ordered Sn0.25Si0.75(100) (Pmmn, #59), 10.1 Å thick hydrogen-passivated film
functional: HSE06
calculated smallest direct gap: 1.701 eV

scheelite lutetium(III) phosphate(001), slab thickness = 13.7 Å
functional: PBEsol
calculated smallest direct gap: 5.070 eV
experiment: bulk LuPO4 (I41/amd): optical gap = 8.6 eV (host exciton creation energy)

orthorhombic calcium zirconium trioxide (Pnma, #62)
functional: HSE03
calculated smallest direct gap: 5.422 eV

CsLaTe2(11-20) (R3m, #160), slab thickness = 9.3 Å
functional: HSE06
calculated smallest direct gap: 2.506 eV

MgSnGe2O6(001) (C2/c, #15), slab thickness = 8.0 Å
functional: HSE06
calculated smallest direct gap: 3.701 eV

KTlCu2Cl4(010) (I222, #23), slab thickness = 11.0 Å
functional: HSE06
calculated smallest direct gap: 4.183 eV

Al6PAs5 (C2), (100) surface, 6.0 Å film
functional: HSE06
calculated smallest direct gap: 1.051 eV

ZnInAsTe (R3m), (11-20) surface, 4.3 Å film
functional: LDA
calculated smallest direct gap: 1.914 eV